Simulation summary

| formula | symmetry | theory | bulk modulus K [GPa] | observed |
|---|---|---|---|---|
| B1 CaTe | - | r2SCAN | 40 | bulk modulus = 42 GPa (powder) |
| Hf2GeSiO8 | C2/m, No. 12 | PBEsol | 238 | - |
| ScInN2 | P4mm | PBEsol | 194 | - |
| CsLiS2 | Imm2, No. 44 | SevenNet-0 (machine-learned potential) | 11 | - |
| Zn2SiO4 | P-3m1, No. 164 | rigid-ion Morse (force field) | 123 | - |
| LaCu2GeSi | I4mm, No. 107 | HSE06 | 103 | - |
| SrZn3O4 | Pm-3m, No. 221 | AM05 | 137 | - |
| Cs3GaF6 | P-1, No. 2 | PBEsol | 33 | - |
| Zr4PdAg3 | P4/mmm, No. 123 | PBEsol | 122 | - |
| InAlPSb | P2221, No. 17 | GAM | 50 | - |
| RbNaBr2 | R-3m, No. 166 | HSE06 | 16 | - |
| LuSeCl | F-43m, No. 216 | PBEsol | 69 | - |
| Ti2TaB6 | P6/mmm | PBEsol | 285 | - |
| Ti2Sn2O7 | C2/m, No. 12 | PBEsol | 96 | - |
| Rh2MgIn | P4/mmm, No. 123 | HSE06 | 148 | - |
| MgCdHgTe3 | Cm, No. 8 | PBEsol | 40 | - |